Benchmark for AgGaP2Se6 (P-31c)

Lattice constant a: calculated: r2SCAN+D3(BJ) 6.365 Å; HSE06+D3 6.372 Å | lab: 6.375 Å (diffraction)
Volume: calculated: PET-OMat-S+D3(BJ) (machine-learned potential) 23.14 Å³/atom; r²SCAN 24.84 Å³/atom; r2SCAN+D4 23.72 Å³/atom; HSE06+D3 23.96 Å³/atom; rev-vdW-DF2 23.58 Å³/atom; r2SCAN+D3(BJ) 23.41 Å³/atom; optPBE-vdW 25.01 Å³/atom; CHGNet 0.3.0+D3(BJ) (machine-learned potential) 21.72 Å³/atom; r2SCAN+rVV10 23.56 Å³/atom | lab: 23.44 Å³/atom (diffraction)
Lattice constant c: calculated: r2SCAN+D3(BJ) 13.37 Å; HSE06+D3 13.65 Å | lab: 13.32 Å (diffraction)